formula; space group; experiment; method; result
MnAl3Cr4O12; P-1; -; r2SCAN+U; "maximum local magnetic moment 3.28 μB; volume magnetization μ0M 0.00 T; energy change from FM to the most stable non-FM ordering -53 meV per magnetic atom"
disilicon dinitride oxide; Pbcn; Si2ON2 (Cmc21): volume = 11.70 Å³/atom (diffraction); r2SCAN meta-GGA; volume per atom 12 Å³/atom
MgPb₂CaTe₂O₁₂; P3̄; -; r2SCAN+rVV10; bulk modulus B 108 GPa
K2SnMo2O8; P1; -; HSE06 hybrid DFT; volume per atom 17 Å³/atom
Sn₃Y; Amm2; -; r2SCAN meta-GGA; magnetic moment per atom 0.0 μB/atom
NiRu3Os6Cu6Zn2H2; P3m1; -; r2SCAN meta-GGA; volume per atom 12 Å³/atom
NiAc₄BaS₄; Pmmn; -; r2SCAN meta-GGA; "energy relative to competing phases 36 meV per atom; Fermi-level density of states 0.47 per eV per atom"
copper monotelluride; P3̄m1; "CuTe (Pmmn): cohesive energy = 578 kJ/mol (heats of formation); CuTe (orthorhombic, Pmmn): density = 7.09 g/cm³ (298 K)"; r2SCAN meta-GGA; "calculated density 6.58 g cm⁻³; energy relative to competing phases 30 meV per atom; cohesive energy of the solid 3.14 eV/atom; Fermi-level density of states 0.52 per eV per atom"